Simulation summary

HSE06 gives titanium monoarsenide [P-6m2, hexagonal] (-2% isotropic strain within the (0001) plane) a net moment of 0.5 μB per atom. r²SCAN predicts that CrWTiC3 [P3m1, trigonal] has a net moment of 0.4 μB per atom. OFR2 gives monoclinic wolframite-type cupric tungstate (remark: not the ground state) a net moment of 0.2 μB per atom. LDA predicts that Fe2LaSrO6 [Fm-3m, cubic] has a net moment of 0.6 μB per atom. r²SCAN gives Ni4Fe [I4/m, tetragonal] a net moment of 1.2 μB per atom. Experiment gives Fe0.2Ni0.8 (alloy, Fm-3m) a saturation moment per atom of 1.06 μB (magnetization below 5 K). SOGGA11 predicts that gadolinium(III) arsenate [I4_1/amd, tetragonal] (+3.38% [110]/[001] shear strain) has a net moment of 1.2 μB per atom. PBEsol+U predicts that VCaO3 [Cmcm, orthorhombic] has a net moment of 0.2 μB per atom. LDA gives Ta2MnFeRu4 [I4/mmm] a net moment of 0.9 μB per atom. HSE06 gives CrPdNi4 [F-43m] (remark: not the ground state) a net moment of 1.2 μB per atom. LDA predicts that PtRh2Cr [C2/m, monoclinic] has a net moment of 0.4 μB per atom. MVS predicts that full-Heusler Fe2MnSi (+1.6% isotropic strain within the (110) plane) has a net moment of 1.7 μB per atom. When unstrained Fe2MnSi (Fm-3m) is measured, the saturation moment per atom is 0.65 μB (magnetization). PBEsol+U gives Ba2MnO3 [Immm] (on the lattice of Sr2MnO3) a net moment of 0.6 μB per atom.